Calculated properties

| crystal | symmetry | expt. | functional | remark | result |
|---|---|---|---|---|---|
| Al4Si12C15 | No. 217 | - | HSE06 | - | calculated smallest direct gap 0.83 eV; mass density 3.00 g/cm^3; signed distance to the hull of all other phases (positive above) 124 meV atom⁻¹ |
| AlGeTe | R-3m | - | HSE06 | - | calculated smallest direct gap 1.28 eV; calculated band-gap energy (incl. SOC) 1.21 eV |
| Li3La3Sb4 | No. 220 | - | HSE06 | - | calculated smallest direct gap 0.62 eV; calculated band-gap energy (incl. SOC) 0.45 eV |
| MgAs2 | No. 98 | - | HSE06 | - | calculated smallest direct gap 1.50 eV; calculated band-gap energy (incl. SOC) 1.47 eV |
| BiAl2SbO6 | No. 83 | - | HSE06 | - | calculated smallest direct gap 3.14 eV |
| CsSc3Ta2W2O16 | P2/c | - | HSE06 | - | calculated smallest direct gap 4.97 eV; calculated band-gap energy (incl. SOC) 4.93 eV; mass density 6.71 g/cm^3; signed distance to the hull of all other phases (positive above) 41 meV atom⁻¹ |
| BSCl | No. 150 | - | HSE06 | - | calculated smallest direct gap 3.89 eV |
| LiSnP | P63mc | - | HSE06 | - | calculated smallest direct gap 1.83 eV |
| Y2NF3 | I-42d | - | r2SCAN0 | - | calculated smallest direct gap 5.92 eV; calculated band-gap energy (incl. SOC) 5.62 eV; mass density 5.10 g/cm^3; signed distance to the hull of all other phases (positive above) 63 meV atom⁻¹ |
| Li11GaMo6O24 | P1 | - | HSE06 | - | calculated smallest direct gap 3.57 eV; mass density 3.15 g/cm^3 |
| YFe2O5 | P21/c | - | r2SCAN+U | - | calculated smallest direct gap 0.66 eV |
| Cu2Ga3Al3TeS9 | No. 1 | - | HSE06 | - | calculated smallest direct gap 2.89 eV; calculated band-gap energy (incl. SOC) 2.86 eV |
| Si4B6O17 | No. 5 | - | HSE06 | - | calculated smallest direct gap 7.17 eV |
| CsNdS2 | No. 166 | - | HSE06 | 4f levels left out | calculated smallest direct gap 3.42 eV; calculated band-gap energy (incl. SOC) 2.94 eV |
| Ba2TaSbO6 | No. 146 | - | HSE06 | - | calculated smallest direct gap 3.86 eV; calculated band-gap energy (incl. SOC) 3.31 eV |
| ordered Sn0.1Ge0.9 | No. 82 | Sn0.1Ge0.9 (alloy, Fd-3m): smallest direct gap 0.53 eV (film, 59 nm, 82 K, photovoltage spectroscopy) | HSE06 | - | calculated smallest direct gap 0.62 eV; calculated band-gap energy (incl. SOC) 0.50 eV |
| RbTaTeO6 | No. 74 | - | HSE06 | - | calculated smallest direct gap 4.67 eV; mass density 6.01 g/cm^3; signed distance to the hull of all other phases (positive above) -92 meV atom⁻¹ |
| KNa3GeNb2TeO12 | No. 12 | - | PBEsol | - | calculated smallest direct gap 2.57 eV |
| claudetite As2O3 | P21/c | band gap 4.0 eV (monoclinic) | HSE06 | - | calculated smallest direct gap 4.91 eV; calculated band-gap energy (incl. SOC) 4.70 eV |
| NaBa2BiTe | No. 129 | - | HSE06 | - | calculated smallest direct gap 0.67 eV; calculated band-gap energy (incl. SOC) 0.07 eV |
| SiTe2 | No. 88 | - | HSE06 | - | calculated smallest direct gap 1.89 eV |
| CaCdW2O8 | I-4 | - | HSE06 | - | calculated smallest direct gap 4.75 eV; calculated band-gap energy (incl. SOC) 4.66 eV |
| VWO5 | Pnma | - | HSE06 | - | calculated smallest direct gap 2.92 eV |
| BiW2Se3SBr2Cl | No. 5 | - | HSEsol | - | calculated smallest direct gap 1.97 eV; mass density 6.60 g/cm^3; signed distance to the hull of all other phases (positive above) 30 meV atom⁻¹ |